Task: estimate the DFT-HSE06 result for triclinic TlGaO2 (P-1).
Answer: calculated bandgap energy 1.42 eV

Q: What does DFT-r2SCAN give for Ba8Ti4O15(O2) (P1)?
A: The calculated bandgap energy is 4.56 eV.

Q: What does DFT-HSE06 give for Sm4(HO2)(SeO4)4(OH)3·4H2O (P1) (remark: 4f levels left out)?
A: The calculated bandgap energy is 4.57 eV.

Task: estimate the r2SCAN+D4 result for Ga2SbS2 (P3).
Answer: calculated bandgap energy 1.21 eV

Q: What does DFT-HSE06 give for hexagonal KTaO2 (P63/mmc)?
A: The calculated bandgap energy is 1.96 eV.

Q: What does DFT-HSE06 give for chalcopyrite BeCN2?
A: The calculated bandgap energy is 5.18 eV.

Task: estimate the DFT-HSE06 result for orthorhombic K4MgWN4 (I222).
Answer: calculated bandgap energy 3.00 eV

Task: estimate the DFT-r2SCAN result for Ti2W3SbAs9 (C2/m).
Answer: calculated bandgap energy 0.00 eV

Task: estimate the DFT-r2SCAN result for ZrTaSi4 (F222).
Answer: calculated bandgap energy 0.00 eV

Task: estimate the DD-r2SCANH result for (CO2)(PF5)2 (R-3m).
Answer: calculated bandgap energy 13.13 eV

Task: estimate the DFT-HSE06 result for monoclinic Ca3In4Ga2As6 (C2/m).
Answer: calculated bandgap energy 0.29 eV

Task: estimate the DFT-HSE06 result for orthorhombic Mg6Ti9N16 (Cmcm).
Answer: calculated bandgap energy 1.02 eV

Q: What does G0W0 with spin-orbit coupling give for monoclinic LiBiSe2 (C2/c)?
A: The calculated bandgap energy is 0.84 eV.

Q: What does DFT-r2SCAN give for tetragonal Y3Pd12Bi (P4/mmm)?
A: The calculated bandgap energy is 0.00 eV.

Q: What does DFT-HSE06 give for tetragonal SrAg2V4O12 (P4/nbm)?
A: The calculated bandgap energy is 3.32 eV.

Q: What does DFT-r2SCAN give for cubic SnTe?
A: The calculated bandgap energy is 0.13 eV.
Measurements on it find a band gap of 0.18 eV (rock salt).

Q: What does DFT-HSE06 give for K2MgAuAs (P63/mmc)?
A: The calculated bandgap energy is 1.29 eV.

Q: What does DFT-HSE06 give for tetragonal K4Bi2H (P42/mbc)?
A: The calculated bandgap energy is 0.00 eV.

Task: estimate the DFT-HSE06 result for CuZn10Ga3Al4V6N24 (P1).
Answer: calculated bandgap energy 2.21 eV

Q: What does DFT-HSE06 give for monoclinic Be8B2Cl5F17 (Pm)?
A: The calculated bandgap energy is 6.38 eV.

Q: What does DFT-HSE06 give for tetragonal SnPBr (P41)?
A: The calculated bandgap energy is 1.24 eV.

Task: estimate the DFT-HSE06 result for triclinic GdGe39SbSe32S7 (P1).
Answer: calculated bandgap energy 1.56 eV

Task: estimate the DFT-r2SCAN result for Y2NiSi3 (Pmmn).
Answer: calculated bandgap energy 0.00 eV

Q: What does r2SCAN+rVV10 give for rhombohedral KDySe2 (R-3m) (remark: 4f levels left out)?
A: The calculated bandgap energy is 2.23 eV.

Task: estimate the DFT-HSE06 result for rhombohedral MgIn10Se8S8 (R-3m).
Answer: calculated bandgap energy 1.00 eV

Q: What does DFT-HSE06 give for La2ZnP4 (P21)?
A: The calculated bandgap energy is 0.60 eV.

Task: estimate the DFT-HSE06 result for cubic Cu2Cr3IrSe8 (P4332).
Answer: calculated bandgap energy 0.00 eV

Q: What does DFT-r2SCAN give for orthorhombic KLaNb4O12 (Amm2)?
A: The calculated bandgap energy is 2.50 eV.

Task: estimate the HSE06+D3 result for tetragonal CaNiSb2 (I-42d).
Answer: calculated bandgap energy 0.00 eV

Task: estimate the HSEsol result for tetragonal LaYMgO4 (I4mm).
Answer: calculated bandgap energy 4.45 eV

Q: What does DFT-r2SCAN give for orthorhombic Cu5Sc3In2O10 (C2221)?
A: The calculated bandgap energy is 1.94 eV.

Task: estimate the r2SCAN+rVV10 result for monoclinic ScHfO3F (P21/c).
Answer: calculated bandgap energy 4.30 eV